| formula | space group | case | expt. | theory | remark | calculated band gap [eV] |
|---|---|---|---|---|---|---|
| fluorite-type barium fluoride | - | - | band gap 10.5 eV | PBE0 | - | 9.64 |
| ZnSnS<sub>3</sub> | R-3 | - | - | rVV10 | - | 0.77 |
| Sn7GeAs8Se8 | P2 | at 1 GPa | - | LDA | - | 1.04 |
| Cs<sub>3</sub>KAg<sub>2</sub>As<sub>2</sub> | Pm | - | - | HSE06 | - | 1.53 |
| TaIrPtAl | R3m | - | - | HSE06 | doubtful: it relaxed to a cell whose proportions differ from the given one's by over 8% | 0.00 |
| LiNaGa<sub>2</sub>S<sub>4</sub> | I-4 | - | - | TM | - | 3.14 |
| CrB-type yttrium monosilicide | Cmcm | +1.6% uniaxial strain along [100] | unstrained YSi (Cmcm): band gap 0 eV (metallic, no gap) | PBEsol | - | 0.00 |
| BaLu<sub>2</sub>S<sub>4</sub> | Fd-3m | - | - | HSE06 | - | 3.48 |
| strontium pyroantimonate weberite | - | -1.6% biaxial strain in the (001) plane | Sr2Sb2O7 (Imma): optical gap 4.3 eV (from a Tauc plot, at an unstated temperature, by diffuse reflectance, on a powder) | RS-DDH | - | 4.49 |
| Cu2CrS4 | P-42m | -1% biaxial strain in the (001) plane | - | SCAN0 | - | 2.05 |
| Hf<sub>2</sub>SnSSe<sub>5</sub> | P3m1 | +1.6% uniaxial strain along [11-20] | - | rev-vdW-DF2 | - | 0.33 |
| Li2IrGa | F-43m | - | - | HSE06 | - | 0.00 |
| K<sub>4</sub>Na<sub>2</sub>PAs | P-6m2 | - | - | HSE06 | - | 0.82 |
| GaAl<sub>2</sub>As<sub>3</sub> | Imm2 | at 3 GPa | - | HSE06 | - | 2.04 |
| ZnAl | R-3m | - | - | HSE06 | - | 0.00 |
| AlScGe<sub>2</sub>O<sub>7</sub> | C2 | - | - | HSE06 | - | 5.90 |
| Cr<sub>2</sub>MoVN<sub>4</sub> | P3m1 | +2.4% biaxial strain in the (0001) plane, other dimensions held | - | HSE06 | - | 0.00 |
| LiZnGe | F-43m | - | - | vdW-DF3-opt1 | - | 0.00 |
| TiAg2In | F-43m | on the lattice of ZrAg2In | - | SCAN | - | 0.00 |
| Mg<sub>2</sub>CuInS<sub>4</sub> | I-42m | - | - | HSE06 | - | 2.41 |
| Mg4ZnSe5 | R-3m | - | - | PBE0 | - | 2.56 |
| ScZnAg2 | P4mm | - | - | r²SCAN | - | 0.00 |
| Sr<sub>2</sub>LaBiO<sub>6</sub> | R-3 | on the lattice of Ca2LaBiO6 | - | r²SCAN+rVV10 | - | 3.11 |
| TiIr<sub>4</sub> | I4/m | - | - | HSE06 | - | 0.00 |
| Mg2Sc6N | Fm-3m | - | - | HSE06 | - | 0.00 |
| MgPb<sub>2</sub>SnS<sub>4</sub> | P2/m | - | - | HISS | - | 0.19 |
| NbVMo<sub>2</sub> | Imm2 | - | - | HSE06 | - | 0.00 |
| Mn<sub>3</sub>CdN | Pm-3m | - | - | HSE06 | not the ground state | 0.00 |
| L12 Ni3Sn | Pm-3m | +3% biaxial strain in the (001) plane | unstrained Ni3Sn (P63/mmc): band gap 0 eV (metallic, no gap) | HSE12 | - | 0.00 |
| lanthanum lutetium oxide | P-6m2 | - | LaLuO3 (Pnma): optical gap 5.6 eV (at an unstated temperature, on a single crystal) | LDA | - | 1.46 |
| FrRbK2OBr2 | I4mm | - | - | DD-PBE0 | - | 3.77 |
| ZrTiNi6 | Cmmm | - | - | HISS | - | 0.00 |